DFT results

| formula | space group | case | method | remark | result | observed |
|---|---|---|---|---|---|---|
| cubic MnO₄V₂ | - | - | vdW-DF-cx | - | lattice constant a 8.376 angstrom | a = 8.522 Å (cubic spinel, 298 K) |
| distorted inverse spinel lithium copper vanadate | - | - | r2SCAN0 | - | Cu spin moment 0.80 μ_B | ordered moment 0.31 μB (orthorhombically distorted inverse spinel, single crystal, for Cu, elastic neutron diffraction) |
| LiSrAl3N4 | P-1 | on the r2SCAN structure | r2SCAN0 | - | theoretical lowest direct bandgap 5.45 eV | - |
| orthorhombic IrSe₂ (iridium diselenide) | Pnma | - | r2SCAN-L | - | theoretical band gap 0.13 eV | optical gap 1.0 eV (orthorhombic, polycrystal, p-type, approximate value) |
| orthorhombic Ca₂CuO₃ (dicalcium cuprate) | Immm | - | revPBE+D3 | in its own antiferromagnetic order | magnetic moment per atom 0.00 μ_B/atom | - |
| tetragonal BaCuNd₂O₅ | P4/mbm | - | HSE06+D3 | 4f moments left out | magnetic moment per atom 0.11 μ_B/atom | - |
| orthorhombic BaO₅Sm₂Zn | Pnma | - | BLYP | - | V/N 15.5 Å3/atom | volume 14.59 Å³/atom (diffraction) |
| chalcopyrite silver gallium telluride | - | - | r2SCAN+D3 | - | formation energy per atom -0.31 eV atom⁻¹ | formation enthalpy -140.2 kJ/mol |
| FeGe2 | I4/mcm | - | revPBE | - | lattice constant a 5.952 angstrom; cell parameter along the c axis 4.969 angstrom | a = 5.911, c = 4.951 Å (CuAl2 type) |
| cubic perovskite thallium manganese chloride | Pm3̄m | - | vdW-DF2 | - | theoretical band gap 2.42 eV | - |
| orthorhombic CsHgSe₃Y | Cmcm | - | r2SCAN+rVV10, corrected for spin-orbit coupling | - | formation energy per atom -1.47 eV atom⁻¹ | - |
| Pd2ZrIn | Fm-3m | - | revTPSS | - | formation energy per atom -0.74 eV atom⁻¹ | - |
| cubic GdN (gadolinium nitride) | Fm3̄m | - | GGA-PBE | - | lattice constant a 4.987 angstrom | a = 4.99 Å (NaCl type) |
| huntite-type gadolinium iron borate | - | - | r2SCAN+D3 | - | Gd spin moment 6.90 μ_B; Fe spin moment 3.94 μ_B | - |
| tetragonal zircon BiVO4 | I41/amd | - | PBE+D3 | - | c33 268 GPa; c44 35.1 GPa; c66 8.7 GPa | - |
| bcc tantalum | - | - | AM05 | - | lattice constant a 3.277 angstrom | a = 3.303 Å (bcc, 85 K, powder X-ray diffraction) |
| perovskite KMgF3 | Pm-3m | - | revPBE+D3 | - | low-frequency dielectric constant 6.7 | static permittivity 5.39 (single crystal, infrared reflectivity at room temperature) |
| monoclinic Cl₂NbS₂ | C2/m | - | B3LYP | it relaxed far from the starting structure | V/N 38.3 Å3/atom | volume 21.90 Å³/atom (diffraction) |
| La2O2Te | I4/mmm | - | vdW-DF2 | - | V/N 24.2 Å3/atom | volume 22.13 Å³/atom (diffraction) |
| rock-salt YbS | Fm-3m | - | LAK | without LO-TO splitting | ω_max(Γ) 212 cm^-1 | zone-centre TO phonon 195 cm⁻¹ (300 K) |
| Mo (molybdenum) | - | - | r2SCAN+D3 | - | P-wave velocity 6.66 km s⁻¹; transverse elastic wave velocity 3.57 km s⁻¹; Debye temp. 475 K | longitudinal speed of sound 6.29 km/s (293 K), transverse speed of sound 3.35 km/s (polycrystal, 295 K), Debye temperature 380 K (bcc, mean value) |
| InAs (indium arsenide) | - | - | revPBE+D3 | - | V/N 28.2 Å3/atom | volume 27.79 Å³/atom (diffraction) |
| orthorhombic Au₃Hf | Pmmn | - | MACE-MPA-0 (a learned potential that was trained on PBE), at its own relaxed structure and not DFT's | - | formation energy per atom -0.48 eV atom⁻¹ | - |
| monoclinic Co₂Na₇O₆ | C2/c | - | optB88-vdW | - | V/N 14.2 Å3/atom | volume 14.47 Å³/atom (diffraction) |
| alpha-cadmium phosphide | P4₂/nmc | - | PBE0 | - | theoretical lowest direct bandgap 1.27 eV | band gap 0.55 eV (tetragonal) |
| orthorhombic GaS₉SbTb₄ | Aea2 | - | DFT-LDA | - | lattice constant a 13.272 angstrom; b-axis lattice constant 13.518 angstrom; cell parameter along the c axis 13.801 angstrom | a = 13.53, b = 13.85, c = 14.05 Å (293 K, diffraction, on the paper's own axes) |
| columbite-type magnesium niobate | - | - | revPBE | of the electrons alone, at long wavelengths | refractive index n 2.19; optical birefringence 0.218 | - |
| trigonal Cd₂Sb₂Sr | P3̄m1 | - | r2SCAN+D4 | - | theoretical lowest direct bandgap 0.42 eV | - |
| orthorhombic Ag₂NbP₂S₈ | Pnma | - | revTPSS | it relaxed far from the starting structure | V/N 21.5 Å3/atom | volume 20.92 Å³/atom (diffraction) |
| HT-lithium cobalt oxide | - | - | r2SCAN0 | - | highest zone-centre mode frequency (LO/TO splitting included) 770 cm^-1 | - |
| cubic As₂Cd₄I₃ | Pa3̄ | - | r2SCANh | - | theoretical band gap 2.29 eV | - |
| ε-iron monosilicide | P2₁3 | - | PBE+D3 | - | P-wave velocity 8.27 km s⁻¹; transverse elastic wave velocity 4.90 km s⁻¹; Debye temp. 734 K | Debye temperature 520 K |